Formula	Symmetry	System	Functional	Remark	Result	lab value
BaB2ZrO6	R-3, #148	+1% biaxial strain in the (0001) plane	GGA-PBEsol	-	total energy per atom referenced to zero strain 1.627 meV atom⁻¹; ⟨σ∥⟩ (tension positive) 2.137 GPa	-
O3-type sodium chromium disulfide	-	-	SevenNet-0 (machine-learned potential)	-	formation energy -1.0 eV atom⁻¹	-
Bi2RuFeO6	R3, #146	-3% biaxial strain in the (0001) plane	GGA-PBE	doubtful	density of states within about 0.2 eV of the Fermi energy 0.670 states/eV per atom; spin polarization near the Fermi level 37.79 %	-
w-boron nitride	-	+1.6% biaxial strain in the (11-20) plane	GLLB-SC	-	calculated minimum direct band gap 10.62 eV	BN (hexagonal (layered), P63/mmc): smallest direct gap 6.42 eV (film, 300 K, photocurrent excitation spectroscopy)